{"formula": "arsenic triselenide (As₂Se₃)", "sg": "C2/m, monoclinic", "case": "-1% biaxial strain in the (100) plane", "xc": "PBE+D3(BJ)", "min. optical phonon freq. at Γ (imag. as negative) [cm-1]": 55.01}
{"formula": "LiSbO₂", "sg": "R3̄m, rhombohedral", "xc": "MACE-MPA-0 (machine-learned potential)", "bulk modulus K [GPa]": 80}
{"formula": "ordered Mg₀.₅Zn₀.₅O", "sg": "R3̄m, rhombohedral", "case": "-3% uniaxial strain along [0001]", "xc": "PBEsol", "E_strained − E_unstrained [meV atom⁻¹]": 7.452, "uniaxial stress (+ tensile, − compressive) [GPa]": -8.046}
{"formula": "epsilon-Sn₂Au", "case": "-0.75% biaxial strain in the (001) plane", "xc": "PBE", "longest Au bond length in the first coordination shell [Å]": 2.868, "strain perpendicular to the (001) plane [%]": 0.809}
{"formula": "ZnSnO3", "sg": "R32", "xc": "MACE-MPA-0 (machine-learned potential)", "E_f [eV atom⁻¹]": -1.66}
{"formula": "ordered In₀.₅GaAl₀.₅O₃", "sg": "Cm, monoclinic", "case": "-2% uniaxial strain along [100]", "xc": "PBE", "longest Al bond length in the first coordination shell [Å]": 2.096, "mean transverse strain ε_trans [%]": 0.573}
{"formula": "GaLiSTe", "sg": "R3m, rhombohedral", "xc": "PET-MAD-S 1.6+D3(BJ) (machine-learned potential)", "bulk modulus K [GPa]": 36}
{"formula": "cubic lead titanate", "xc": "AM05", "average volume per atom [Å³/atom]": 12.0, "experiment": "PbTiO3 (P4mm): volume = 12.67 Å³/atom (158 K, diffraction)"}
{"formula": "La2FeVO6", "sg": "P4/mmm", "xc": "vdW-DF-cx", "remark": "doubtful: it includes the strain energy of another functional's geometry", "E_f [eV atom⁻¹]": -2.94}
{"formula": "Zn₂Cd₃BeS₆", "sg": "P3m1, trigonal", "xc": "PBEsol", "ε(0)": 9.6}
{"formula": "ordered In₀.₅Ga₀.₅Se₀.₅Te₀.₅", "sg": "P6̄m2, hexagonal", "xc": "PBE+D3(BJ)", "remark": "without LO-TO splitting", "highest Γ-point phonon frequency [cm-1]": 276}
{"formula": "Al₃BN₄", "sg": "P4̄3m, cubic", "xc": "GW (G0W0@PBEsol)", "computed lowest direct band-gap energy E_dir [eV]": 4.697}
{"formula": "MnLu₂Sr₂O₆", "sg": "Cmce, orthorhombic", "xc": "r2SCAN", "total magnetic moment per atom [Bohr magnetons per atom]": 0.41}
{"formula": "K2NaCl3", "sg": "P-3m1", "case": "-1.2% biaxial strain in the (0001) plane", "xc": "PBE", "ε(0)": 5.9}
{"formula": "zinc silicon nitride (ZnSiN₂)", "sg": "R3m, rhombohedral", "xc": "PBEsol+D3(BJ)", "average volume per atom [Å³/atom]": 10.3}
{"formula": "GaScYN₃", "sg": "P3m1, trigonal", "xc": "PBEsol", "computed band gap E_g [eV]": 0.72}